wurtzite BP, chlorine dopant on a phosphorus site (Cl(P)), 1 out of 36
functional: r2SCAN+D3(BJ)-ATM
substitution energy: 4.94 eV

ZrAuIn (space group F-43m, no. 216), lead dopant on an indium site (Pb(In)), 1 out of 8
functional: r2SCAN
cell parameter a: 6.482 angstrom
average nearest-neighbor distance at the 4-coordinate dopant site: 2.851 angstrom
ΔV_atom/V_atom: 0.684 %

hexagonal WO3 (space group P6/mmm, no. 191), silver dopant on a tungsten site (Ag(W)), doped with 16.7% silver
functional: r2SCAN+rVV10
remark: doubtful: the moment doesn't fit the electron count, so bands are partly filled on this k-mesh
theoretical energy of the lowest unoccupied state relative to the highest occupied state: 0.000 eV

TaTcIrAl (space group F-43m), (110) surface, 10.9 Å film
functional: PET-OMat-S (machine-learned potential)
γ_surf: 2.56 J/m2

Ca3Al2Si2 (space group Immm, no. 71), (010) slab, 4.5 Å thick
functional: HSE06
remark: doubtful: it includes the strain energy of another functional's geometry
γ_surf: 0.87 J/m2

Cu2SiS3 (space group Cmc21, no. 36), (100) slab, 16.2 Å thick
functional: LDA
remark: doubtful: it includes the strain energy of another functional's geometry
γ_surf: 0.36 J/m2

Ni2AgCuIn2 (space group P3m1, no. 156), (11-20) slab, 8.7 Å thick
functional: MACE-MPA-0 (machine-learned potential)
γ_surf: 0.81 J/m2

Mg4RhAu2Ag (space group R-3m)
functional: PET-MAD-S 1.6 (machine-learned potential)
remark: without LO-TO splitting
top zone-centre optical mode: 287 cm-1

Zr2Cu3Ga (space group Fmmm)
functional: r2SCAN-L
remark: doubtful: it includes the strain energy of another functional's geometry
ΔE_f: -0.27 eV atom⁻¹

scheelite-type YVO4 (space group I41/a, no. 88), neutral yttrium vacancy (Vac(Y)), 24-atom supercell
functional: PBEsol
total spin magnetic moment of the cell: 3 Bohr magnetons
largest on-site spin moment: 0.340 Bohr magnetons

SiGeO4 (space group I-4, no. 82)
functional: HSE06+BSE
binding energy E_bind of the lowest momentum-direct exciton: 1.474 eV
589 nm reflectivity: 5.537 %
refractive index n (λ = 589 nm): 1.615

BaCuSi (space group P4/nmm, no. 129), (100) slab, 10.4 Å thick
functional: rev-vdW-DF2
remark: doubtful: it includes the strain energy of another functional's geometry
γ_surf: 0.77 J/m2

PdNiCu2 (space group R-3m), (11-20) surface, 3.9 Å film
functional: AM05
remark: doubtful: it includes the strain energy of another functional's geometry
γ_surf: 2.34 J/m2

Sr3SiCl2 (space group Immm, no. 71)
functional: r2SCAN+D3(BJ)
ΔE_f: -1.68 eV atom⁻¹

rock-salt AgF, (001) slab, 9.8 Å thick
functional: PBEsol
γ_surf: 0.23 J/m2

HgZn2Se3 (space group Cc, no. 9), (010) slab, 6.2 Å thick
functional: r2SCAN+rVV10
E_vac − E_VBM: 5.80 eV

PtOF2, 2D form
functional: LDA
E_vac − E_VBM: 8.84 eV

LaCoSb2 (space group P4/nmm, no. 129), (100) slab, 10.9 Å thick
functional: r2SCAN
theoretical energy gap: 0.00 eV

NiAgCu2 (space group I4/mmm, no. 139), (100) slab, 9.3 Å thick
functional: r2SCAN
γ_surf: 1.61 J/m2

Ba2Pd3Ga4Sn (space group C222, no. 21), neutral gallium vacancy (V(Ga)) (site 1 of 3), 30-atom simulation cell, with respect to the elemental phases
functional: HSE06
remark: doubtful: it includes the strain energy of another functional's geometry
formation enthalpy: 1.21 eV

Bi2Si2O7 (space group C2/m), Sn substituting for Si, 1 in 6
functional: HSE06
substitution energy: 4.98 eV

ZnP2 (space group Pna21, no. 33), arsenic dopant on a phosphorus site (As(P)) (site 1 of 2), 1 out of 16
functional: DSH
theoretical largest energy gap near the Fermi level: 2.019 eV
theoretical energy of the lowest unoccupied state relative to the highest occupied state: 2.019 eV
expt.: undoped ZnP2 (P41212): band gap 2.18 eV (single crystal, 293 K)

Y2PTe (space group R-3m), (11-20) surface, 4.1 Å film
functional: PBEsol
vacuum work function: 3.13 eV

Ta4IrCo (space group P4/mcc, no. 124), neutral cobalt-on-iridium antisite (Co(Ir)), 24-atom supercell
functional: r2SCAN
density of states within about 0.4 eV of the Fermi energy: 0.853 states/eV per atom

Pd5Cu2Sb (space group Fmmm, no. 69), neutral antimony-on-copper antisite (Sb(Cu)) (site 1 of 2), 32-atom supercell
functional: r2SCAN
density of states within about 0.4 eV of the Fermi energy: 0.442 states/eV per atom

KCr5S8 (space group C2/m, no. 12), neutral interstitial potassium (K(i)), 28-atom simulation cell, with respect to the elemental phases
functional: r2SCAN
remark: not the ground state
formation enthalpy: 0.47 eV

NaBa4B3N6 (space group Im-3m, no. 229), phosphorus dopant on a nitrogen site (P(N)), 1 out of 12
functional: MACE-MPA-0 (machine-learned potential)
substitution energy: 1.42 eV

OsBiSe (space group P21/c, no. 14), (010) slab, 12.8 Å thick
functional: HSE06
theoretical energy gap: 0.42 eV

La2WMoC3 (space group Cm, no. 8), (010) slab, 8.5 Å thick
functional: rev-vdW-DF2
density of states within about 0.2 eV of the Fermi energy: 0.492 states/eV per atom

V2GaC (space group P63/mmc, no. 194), (10-10) slab, 12.6 Å thick
functional: r2SCAN+SOC
density of states within about 0.2 eV of the Fermi energy: 0.704 states/eV per atom

Y5Zr3N8 (space group R-3m, no. 166), neutral yttrium vacancy (V(Y)) (site 1 of 3), 32-atom simulation cell, with respect to the elemental phases
functional: LDA
remark: doubtful: it includes the strain energy of another functional's geometry
formation enthalpy: 6.17 eV

orthorhombic V2O5 (space group Pmmn, no. 59), (100) slab, 7.1 Å thick
functional: PET-OMat-S (machine-learned potential)
γ_surf: 0.44 J/m2